crystal; symmetry; case; functional; remark; result; measured
Ta5Al2C3; R-3m; at 4 GPa; DFT (r2SCAN); -; volume 13 Å³ per atom; -
AuGa3; Fm-3m; -; PBE+D3(BJ); -; volume 18 Å³ per atom; -
GeSi2N4; Pm; +2% biaxial strain in the (001) plane; GFN1-xTB (tight binding); -; electron effective mass 0.85 electron masses; -
Cr2PBr2I; Pmm2; -; DFT (LDA); -; volume 23 Å³ per atom; -
cubic perovskite CdTiO3; Pm-3m; -; MACE-MPA-0 (machine-learned potential); -; volume 12 Å³ per atom; volume = 10.55 Å³/atom (diffraction)
Co; Fm-3m; -; DFT (LDA); -; bulk modulus 261 GPa; bulk modulus = 182 GPa (300 K)
Fe4Se3Te; Pmm2; +2% biaxial strain in the (001) plane, other dimensions held; SevenNet-l3i5 (machine-learned potential); -; "energy relative to the unstrained cell 6.979 meV/atom; mean in-plane stress, positive in tension 3.396 GPa"; -
GeSiO4; C2; -; PBE+U; -; electron effective mass 0.78 electron masses; -
monoclinic HfZr2TiN4; P2/m, #10; +1.2% equibiaxial strain in (001); PET-OMAD-S (machine-learned potential); -; "energy relative to the unstrained cell 3.589 meV/atom; mean in-plane stress, positive in tension 4.332 GPa"; -
Nb; -; -; DFT (PBE); -; "lattice constant a 3.304 Å; density 8.558 g/cm³; mean distance to the nearest neighbour 2.861 Å"; a = 3.3 Å (bcc, 273 K), density = 8.6 g/cm³ (fibre)
tetragonal ordered Sc0.8In0.2N; I4/mmm, #139; -; LDA (VWN); doubtful: the gap is so narrow that the bands may be crossed or inverted; theoretical band gap 0.1 eV; -
orthorhombic Ga2SiO5; Pnnm, #58; -; HSE06@PBE; -; theoretical smallest direct gap 4.967 eV; -
CdF2; -; freestanding sheet; hybrid DFT (HSE06); -; ionization energy 10.3 eV; -
orthorhombic NaTaO3; Pnma; +2% uniaxial strain along [001], other dimensions held; DFT (PBE); -; "lowest optical phonon at the zone centre (negative if imaginary) -70.77 cm⁻¹; mean electronic relative permittivity 5.298; long-wavelength refractive index (mean over directions) 2.302"; -
cubic CsPbBr3; Pm-3m, #221; -; DFT (PBE); -; hole mass (harmonic mean over directions) 0.181 m_e; CsPbBr3 (Pnma): hole mass = 0.24 m_e (single crystal, angle-resolved photoelectron spectroscopy)
trigonal HfTe2; P-3m1, #164; -; optB88-vdW; -; "density of states within about 0.2 eV of the Fermi level 0.195 states/eV per atom; mean Fermi velocity 3.745 10⁵ m/s"; -
rhombohedral FeCo2Pd4; R-3m, #166; -; PET-OMat-S (machine-learned potential); -; "shear modulus (Hill average) 68.23 GPa; Young's modulus (Hill average) 179.6 GPa; elastic constant C11 267.1 GPa; elastic constant C12 122.8 GPa; elastic constant C13 95.03 GPa; elastic constant C33 301.6 GPa"; -
hexagonal WReS4; P-6m2, #187; -; r2SCAN+rVV10; -; density of states within about 0.2 eV of the Fermi level 0.614 states/eV per atom; -
hexagonal InS; P63mc, #186; -; DFT (PBEsol); -; "mean Fermi velocity 4.201 10⁵ m/s; energy relative to the Pnnm structure 247.6 meV/atom"; -
TiN; -; -1.5% equibiaxial strain in (001); PET-OMat-S (machine-learned potential); -; "energy relative to the unstrained cell 8.383 meV/atom; mean in-plane stress, positive in tension -9.726 GPa"; -
orthorhombic Cu12Sn3Sb; Pmm2, #25; +0.75% equibiaxial strain in (001); DFT (PBE); -; "density of states within about 0.4 eV of the Fermi level 0.255 states/eV per atom; mean in-plane stress, positive in tension 1.063 GPa"; -
tetragonal Ta2W2Mo; I4mm, #107; +2% equibiaxial strain in (001); DFT (PBE); -; volume 17 Å³ per atom; -
hexagonal YAlO3; P63/mmc, #194; -; DFT (PBEsol); -; theoretical band gap 3.6 eV; -
γ-TeO2; P212121, #19; -1% equibiaxial strain in (100); PBE0@PBE; -; theoretical smallest direct gap 5.065 eV; unstrained TeO2 (alpha-TeO2 (paratellurite), P41212): smallest direct gap = 3.79 eV (powder, diffuse reflectance spectroscopy)
orthorhombic Y3BiO4Se2; Amm2, #38; -1% equibiaxial strain in (010); r2SCAN+rVV10; -; "hole mass (harmonic mean over directions) 0.649 m_e; energy relative to the unstrained cell 2.420 meV/atom; mean in-plane stress, positive in tension -1.920 GPa"; -
rhombohedral MgFeO3; R-3, #148; +4.5% biaxial (0001) strain at constant perpendicular cell length; DFT (PBE); -; "mean distance to the nearest neighbour 1.960 Å; shortest distance from O to its first shell of neighbours 1.925 Å; longest distance from O to its first shell of neighbours 2.273 Å"; -
tetragonal GeBi2S4; I-4m2, #119; -; PET-OMat-S (machine-learned potential); without LO-TO splitting; highest zone-center phonon 222 cm⁻¹; -
trigonal ordered SnS0.6Se1.4; P3m1, #156; -; SevenNet-0+D3(BJ) (machine-learned potential); -; "elastic constant C44 7.07 GPa; Poisson's ratio (Hill average) 0.339"; -
trigonal ordered ZrSe1.5Te0.5; P3m1, #156; -; DFT (r2SCAN); doubtful: the gap is so narrow that the bands may be crossed or inverted; theoretical band gap 0.1 eV; -
Li4MoFe3P4; Amm2; -; DFT (PBE); -; "density of states within about 0.4 eV of the Fermi level 0.494 states/eV per atom; spin polarisation near the Fermi level -29.73 %; largest spin moment on one atom 1.380 μB"; -
Sr2RuSnO6; P4/mmm; -; LAK; -; magnetic moment 0.2 μB per atom; -
cubic LaAlO3; -; +2.25% equibiaxial strain in (001); DFT (LDA); -; "density 6.558 g/cm³; mean distance to the nearest neighbour 2.036 Å; shortest distance from La to its first shell of neighbours 2.660 Å; longest distance from La to its first shell of neighbours 2.709 Å; strain normal to the (001) plane -1.525 %"; unstrained LaAlO3 (pseudocubic perovskite, R-3c): density = 6.51 g/cm³ (single crystal, 298 K)